At the HSE level, MnNi5 (Imm2) (remark: not the ground state; doubtful: it includes the strain energy of another functional's geometry) shows an E_f of 0.00 eV atom⁻¹. According to Stillinger-Weber (force field), Hg4SeTe4Zn (R3m) (under uniaxial strain of -0.5% in the [0001] direction) has a total energy per atom referenced to zero strain of 0.123 meV per atom and a σ (uniaxial, tension positive) of -0.251 GPa. At the RPA@PBEsol level, AlCuNi2 (P4/mmm) (remark: doubtful: it includes the strain energy of another functional's geometry) shows an E_f of -0.36 eV atom⁻¹. As measured, AlCuNi2 (alloy, Pm-3m) has a formation enthalpy of -155.6 kJ/mol (high-temperature direct reaction calorimetry). At the HSE12 level, CoHg3Ti4 (P4/mmm) shows a magnetic moment per atom of 0.67 Bohr magnetons per atom.